First-principles data

| compound | symmetry | system | theory | remark | result | measured |
|---|---|---|---|---|---|---|
| rhombohedral LiAlO<sub>2</sub> (lithium aluminium oxide) | R3m | - | GW (G₀W₀@HSE06) | - | calculated E<sub>gap</sub> 5.18 eV | - |
| rhombohedral Sr<sub>4</sub>SnO<sub>6</sub> | R-3c | Ge-on-Sn substitution, site fraction 1/4 | DFT (r2SCAN) | - | calculated largest E<sub>g</sub> near the Fermi energy 3.602 eV; calculated gap between the highest occupied and lowest unoccupied levels 3.602 eV | - |
| rhombohedral Cd<sub>3</sub>Hg<sub>2</sub>SeTe<sub>4</sub> | R3m | - | r²SCAN+D3(BJ)-ATM | doubtful: the gap is so narrow that the bands may be inverted | CBM effective mass 0.03 mₑ | - |
| BaMgF4 | Cmcm | Cu substituting for Mg, 1 in 4 | DFT (r2SCAN) | doubtful | calculated largest E<sub>g</sub> near the Fermi energy 3.854 eV | undoped BaMgF4 (Cmc21): optical gap 9.5 eV (absorption onset from transmission and excitation spectra) |
| monoclinic BaPtGa<sub>3</sub> | C2/c | Li-on-Ga substitution (5-fold site), site fraction 1/18 | DFT (r2SCAN) | - | cell length a 6.479 Å; lattice constant b 10.66 Å; c-axis length 6.302 Å; ⟨d⟩ from the doped site to its 5 NNs 2.799 Å; per-atom volume change ΔV/V<sub>0</sub> 0.541 % | - |
| chalcopyrite-type zinc tin antimonide | - | Ta-on-Sn substitution, site fraction 1/8 | DFT (r2SCAN) | - | net spin magnetization integrated over the cell 1 μ_B; maximum spin magnetic moment on a single atom 0.641 μ_B | - |
| Ca2Pt2GaSn3 | Cm | neutral Ga-on-Pt antisite (next to 3 Ca, 2 Ga and 4 Sn), 32-atom cell | hybrid DFT (HSE06) | - | density of states N(E) averaged over approximately E<sub>F</sub> ± 0.4 eV 0.258 states/eV per atom | - |
| monoclinic WMoSe<sub>2</sub>Te<sub>2</sub> | Cm | - | r²SCAN+D3(BJ) | - | CBM effective mass 0.61 mₑ | - |